First-principles data

| Crystal | Symmetry | Method | Cell volume per atom [Å3/atom] | experimental value |
|---|---|---|---|---|
| Si2Te3 | P1 | HSE06 | 37.8 | - |
| Nb7TaLi8O24 | R3 | r2SCAN | 10.6 | - |
| Bi2SrO4 | C2/m | r2SCANh | 19.0 | - |
| Re2CrMgLi2B6P12 | Cmc21 | HSE06 | 13.2 | - |
| NiPbNa2O4 | P4122 | r2SCAN+U | 11.7 | - |
| GaCuTeSe | Pmm2 | r2SCAN | 24.5 | - |
| ThCu2O4 | I41/a | r2SCAN+U | 11.9 | - |
| Al7AuSr6O16 | I-42d | r2SCAN | 15.8 | - |
| Al2Be3SiS8 | P-4 | r2SCAN | 18.0 | - |
| Zn4Si8O23B2 | P1 | r2SCAN | 13.6 | - |
| Y2PrSr2As4Br | R-3m | r2SCAN+rVV10 | 28.0 | - |
| Pt(SO4)2 | C2/m | r2SCAN+rVV10 | 12.8 | - |
| Al4InN5 | P21 | r2SCAN+rVV10 | 11.2 | - |
| Pd3As2Se | P63/mmc | r2SCAN | 17.8 | - |
| ZnO2H2 | P212121 | r2SCAN | 10.5 | volume = 10.65 Å³/atom (5 K, diffraction) |
| AlInP2 | P-42c | r2SCAN+rVV10 | 22.8 | - |
| Sc3Y2Se5 | R-3m | r2SCAN | 21.8 | - |
| SiB4As3 | I-42m | r2SCAN | 13.5 | - |
| PdHo2BaO5 | P4/mbm | r2SCAN | 13.6 | volume = 13.84 Å³/atom (diffraction) |
| MgB2C2 | Pbcn | r2SCAN | 9.5 | - |
| CuTlO | I4/m | r2SCAN+U | 20.1 | - |
| Sn5Ti4O18 | P321 | r2SCAN | 11.2 | - |
| PtLa2BaO5 | P4/mbm | r2SCAN | 15.8 | volume = 15.73 Å³/atom (diffraction) |
| Cd3Hg3CsGeAs3Se12 | R3 | r2SCAN+rVV10 | 28.7 | - |
| MoTiC2 | I41/amd | r2SCAN | 10.2 | - |
| MgAlBO4 | Imma | r2SCAN | 7.9 | MgAlBO4 (Pnma): volume = 8.66 Å³/atom (diffraction) |
| SrN3F | P-6m2 | PBE0 | 17.1 | - |
| Na2BaPdV2O8 | P-1 | r2SCAN+rVV10 | 14.0 | - |
| Ni2BiTe3 | P-3m1 | r2SCAN+rVV10 | 23.1 | - |
| BiGd2O2 | I4/mmm | r2SCAN | 20.8 | - |
| PbPoO3 | R3c | r2SCAN+rVV10 | 16.0 | - |
| NaAl(CN2)2 | C2/m | B3LYP | 11.4 | - |